| Compound | Space group | System | experimental value | Theory | Result |
|---|---|---|---|---|---|
| zinc silicon nitride (112̄0) | #160 | 7.6 Å thick film | - | LDA | computed direct gap Eg,dir 1.238 eV |
| BAs | - | Ge substituting for As in a sheet, 1 in 16 | - | PBE+D3 | vacuum work function 4.9 eV |
| Ge5 N8 Si1 | #6 | neutral germanium vacancy (site 3 of 5), 28-atom host supercell | - | HSE03 | computed widest gap in the density of states around EF 1.538 eV; computed energy gap between occupied and unoccupied states 0.000 eV; net spin magnetic moment per cell 4 μ_B; largest local spin magnetic moment μ_spin 0.796 μ_B |
| Zn8S4Se3Te | Pm | - | - | r2SCAN+D4 | cell volume per atom 22 Å3/atom |
| Cd2 Se1 Te1 | #115 | neutral selenium vacancy, 32-atom host supercell | - | r²SCAN | average nearest-neighbor outward relaxation at the defect site 0.015 Å; largest displacement of a host atom 0.768 Å |
| Mg1 O4 Zn3 | #215 | neutral antisite magnesium on the zinc sublattice, 32-atom host supercell | - | PBE | average nearest-neighbor outward relaxation at the defect site -0.021 Å; largest displacement of a host atom 0.024 Å |
| aluminium oxychloride | #59 | - | volume = 16.71 Å³/atom (diffraction) | r2SCAN+D3(BJ) | cell volume per atom 15 Å3/atom |
| 1T-platinum ditelluride | - | neutral antisite tellurium on the platinum sublattice, 27-atom host supercell | - | PBE+D3(BJ) | average nearest-neighbor outward relaxation at the defect site 0.231 Å; largest displacement of a host atom 0.231 Å |